According to LDA, PtAuZn (space group I4mm) has a cell volume per atom of 14.7 Å^3/atom.
At the MACE-MPA-0 (machine-learned potential) level, Be₂PN₃ (space group Cmc2₁, #36) (under 5 GPa pressure) shows a cell volume per atom of 7.7 Å^3/atom.
At the r²SCAN level, Cd₂Zn₃O₅ (space group I-4m2, #119) shows a cell volume per atom of 13.4 Å^3/atom.
According to PET-OMat-S+D3(BJ) (machine-learned potential), emplectite (CuBiS₂) (uniaxial [001] strain of -2.4%) has a cell volume per atom of 21.2 Å^3/atom. In the lab, unstrained CuBiS2 (Pnma) shows a volume of 21.85 Å³/atom (diffraction).
At the PET-OMAD-S+D3(BJ) (machine-learned potential) level, MgTiRhIn (space group F-43m) shows a modulus of rigidity (Hill average) of 40.45 GPa, a modulus of elasticity (Hill average) of 110.6 GPa, an elastic stiffness c11 of 161.5 GPa, an elastic stiffness c12 of 127.2 GPa, an elastic stiffness c44 of 70.95 GPa and a VRH Poisson's ratio of 0.367.
At the HSE12 level, Ag₂AuTlTiS₄ (space group P-42m, #111) shows a cell volume per atom of 26.1 Å^3/atom.
According to GGA-PBEsol, Ga₃Al₃As₂Sb₄ (space group P3m1, #156) has a calculated band gap of 0.00 eV.
At the r²SCAN level, Mg₃Zn₅S₇Se (space group P3m1, #156) shows a lattice parameter along the a axis of 3.905 Å, a c-axis lattice parameter of 25.57 Å, a density of 3.458 g/cc and a mean NN distance of 2.368 Å.
According to AM05, MgPb2SnTe4 (space group P2/m) (remark: doubtful: it includes the strain energy of another functional's geometry) has a ΔEf of -0.44 eV per atom.
According to GGA-PBEsol, AlBN₂ (space group R3m, #160) (under 4.5 GPa pressure) has a lowest ω_opt(Γ) (< 0 if imaginary) of 300.2 cm-1, a mean κ_lat (T = 300 K) of 43.59 W/mK, a lattice contribution to the thermal conductivity normal to the c axis at 300 K of 40.49 W/mK and an average κL at 300 K (isotopically pure) of 44.25 W/mK.
At the GGA-PBEsol level, GaAl₄P₅ (space group I-4, #82) (+1% equibiaxial strain in (110)) shows a lowest ω_opt(Γ) (< 0 if imaginary) of 131.3 cm-1, an average electronic part of the relative permittivity of 8.768 and a long-wavelength refractive index n∞ averaged over polarisation directions of 2.961.
At the r²SCAN level, Ca3SrTaNbO9 (space group P3m1) shows an average electronic part of the relative permittivity of 3.608, a long-wavelength refractive index n∞ averaged over polarisation directions of 1.900 and a signed birefringence (nε − nω) of -0.144.